Computed values

Compound  Symmetry  Theory  Result  expt.
tetragonal CaCl₂Cs₂I₂  I4/mmm, #139  r2SCAN  formation energy from the elements -2.22 eV per atom  -
orthorhombic B₂Ga₂Mo₂Ni₃  Cmmm, #65  PBE  formation energy from the elements -0.35 eV per atom  -
MoP2  C2/m  PBE  mean atomic volume 14.7 A^3/atom  -
orthorhombic OsSiZr  Pnma, #62  r2SCAN  mean atomic volume 16.2 A^3/atom  -
CaIr2P2  P3221  r2SCAN  D_calc 9.06 g/cm³; E_compound − E_competing phases -28 meV/atom; cohesive energy per atom 5.65 eV per atom  -
orthorhombic BeSiTi  Pnma, #62  r2SCAN  modulus of rigidity (G) 122 GPa; modulus of elasticity 287 GPa  -
trigonal Cs₂F₆Pt  P-3m1, #164  DD-r2SCANH with spin-orbit coupling  Eg^dir − Eg (DD-r2SCANH) 0.01 eV  -
rhombohedral CO₃Sr  R32, #155  HSE06  mean atomic volume 14.6 A^3/atom  CO3Sr (Pnma): volume 12.95 Å³/atom (diffraction)